Compound  Symmetry  Method  Formation energy [eV per atom]  experiment
Ca6 Li2 O11 Sc4  R3m  r²SCAN  -2.99  -
wadeite-type Tl₂TiSi₃O₉  -  r²SCAN  -2.68  -
Al1 As4 Ga1 Hg1 Si1  P-42₁m  r2SCAN+rVV10  -0.28  -
Cl2 Li1 N1 Y2  P6₃/mmc  GGA-PBEsol  -1.75  -
Fe1 Ge1 W1  F-43m  r2SCAN+rVV10  0.03  -
Fe1 O8 Pt2 Ta1  Immm  r2SCAN+U  -1.64  -
Rb20Ge5O4  I222  GGA-PBEsol  -0.52  -
KZn2Bi2  I4/mmm  r2SCAN+rVV10  -0.22  -
Cu2HgO2  P41212  HSE  -0.39  -
Ba1 F6 Ni1  R-3m  r²SCAN  -2.78  -
O3 Pb2 Rb2  I2₁3  HSE  -1.20  -
Sr2ZrGeO6  Fm-3m  PBE0  -2.90  -
C8 F18 Li18 Mn4 Ni3 O24 Zn1  P3  r²SCAN  -2.31  -
Mo5 S6 Se7 Si3 Te3  Pm  r2SCAN+rVV10  -0.64  -
As1 In1 O6 Si1  P-31c  HSE  -1.92  -
Al3 Ru1  I4/mmm  r²SCAN  -0.44  -
Al1 Ca1 N8 Zr6  P3m1  GGA-PBEsol  -1.77  -
O6 Ti2 V1  P4₂/m  r2SCANh  -3.13  -
Nb1 O3 Ra1  Pm-3m  HSE  -2.78  -
N1 Sn1 Th1  P4/nmm  r2SCAN+rVV10  -1.40  -
V2O5  Pnma  r2SCAN+U+rVV10  -2.24  V2O5 (Pmmn): formation enthalpy = -1551 kJ/mol, or -2.296 eV/atom (powder, 298 K, standard enthalpy quoted from the CRC Handbook)
Fe1 Mo1 O3  C2/m  r2SCAN+U  -1.80  -
Cd1 O4 Sc2  Pnma  r²SCAN  -3.06  -
Br1 Cl1 Ge1  P3m1  r²SCAN  -0.68  -
Cu3 La1 O7 Pb2  Pmmm  r²SCAN  -1.36  -
Mo6 O20 Zr1  P-1  rev-vdW-DF2  -2.20  -
Heusler Ru₂TiAl  Fm-3m  r²SCAN  -0.83  -
cubic Li₃Bi  -  r2SCAN+rVV10  -0.62  formation enthalpy = -230 kJ/mol
Co4 Fe1 Pa1  P-6m2  OFR2  -0.13  -
KAu  Fm-3m  r2SCAN+rVV10  -0.14  -
B6 O11 Sr2  P-1  r2SCAN+rVV10  -2.77  -
Pt1 Se1  P4₂/m  HSE  -0.48  -